DFT results

Compound, Symmetry, Theory, Calculated E_g [eV], expt.
Th₂HfC₂Se₂, I4/mmm, r2SCAN, 0.00, -
Sr₂P₇Br, P2₁3, r2SCAN, 2.40, -
In2O3, Pna21, HSE06, 2.54, In2O3 (Ia-3): band gap 2.7 eV
Ba₄Zr₃TiO₁₂, I4mm, r2SCAN, 3.10, -
H₂Si₂O₃, C2, HSE06, 8.24, -
Li₃MgBeAl₇Sb₄Te₈, P1, HSE06, 1.86, -
Sn₃O₂Br₂, C2/m, HSE06, 2.17, -
Li₄Ag₁₉GaBr₂₄, P3m1, r2SCAN+D4, 1.40, -
MoGe₂, C2/m, LDA, 0.00, "MoGe2 (phase not stated): band gap 0 eV (metallic, no gap)"
MgNiGeO₄, Imma, HSE06, 4.15, -
MgSnF₆, R3̄, HSE06, 7.80, -
Cu4TiTe4, I-42m, r2SCANh, 1.58, -
LaTaO4, C2/c, HSE06, 5.65, -
(NH₄)₃Ti₄O₆F₇, C2, HSE06, 3.61, -
LiGdSiO₄, Pnma, HSE06, 6.45, -
Na₂GaIO₆, P2₁/c, HSEsol, 3.02, -
β-NaFeO2-type MgSnN₂, -, HSE06, 2.32, "MgSnN2 (alloy, Fm-3m): band gap 2.3 eV"
K3Ir9In3Sn8, R32, r2SCAN, 0.00, -
Ge2SeS3, P2/c, r2SCAN+rVV10, 0.95, -
ThHfO4, I41/a, HSE06, 6.54, -
Hf₇AsO₁₆, P1, HSE06, 4.13, -
InAlTiGeO₆, C2, r2SCAN, 3.14, -
Mn₇CrSi₁₆O₄₀, P1, r2SCAN+U, 2.15, -
MgBe₂(PO₄)₂, P2₁/c, HSE06, 7.89, -
Ir₂Sb₂TeS, P2₁, HSE06, 0.00, -
YCu₂O₄, C2/c, HSE06, 2.11, -
Cs₂HgCl₄, Pnma, HSE06, 4.23, -
Hf₆TeO₁₄, P1̄, r2SCAN, 3.55, -
MgGa₃Te₄, P3̄m1, r2SCAN, 1.02, -
NaLi₂Tl₃Cu₂In₂S₁₀, C2, HSE06, 1.17, -
AgInTe₂, P4̄m2, r2SCAN+rVV10, 0.26, "AgInTe2 (chalcopyrite, I-42d): band gap 0.95 eV (thermal gap at 0 K)"
CsAgThTe3, Cmcm, HSE06, 1.86, -